Simulation summary

Experimentally, Cu (Fm-3m) has a volume of 11.81 Å³/atom (diffraction). PBEsol gives fcc copper a volume of 11.3 Å³ per atom.
PBEsol predicts that TaPdGe [P4/nmm] has a volume of 16.5 Å³ per atom.
PET-MAD-S 1.6 (machine-learned potential) gives In4ScAlN6 [P3m1, No. 156] a volume of 14.5 Å³ per atom.
PBEsol gives Zr5C2N3 [R-3m] a volume of 12.2 Å³ per atom.
PET-OMat-S (machine-learned potential) predicts that Ru4Sn3Si [R3, No. 146] has a volume of 16.6 Å³ per atom.
Experiment gives TaSe2 (P63/mmc) at ambient pressure a volume of 21.58 Å³/atom (diffraction). r2SCAN+rVV10 gives TaSe2 (tantalum diselenide) [P6_3/mmc, No. 194] (under 2 GPa pressure) a volume of 21.6 Å³ per atom.
CHGNet 0.3.0 (machine-learned potential) gives niobium indium carbide MAX phase (biaxially strained by +1.5% in the (11-20) plane) a volume of 16.4 Å³ per atom.
In the lab, NaBr (Fm-3m) shows a volume of 26.65 Å³/atom (305 K, diffraction). r2SCAN gives NaBr [P63/mmc] (started as wurtzite) a volume of 31.7 Å³ per atom.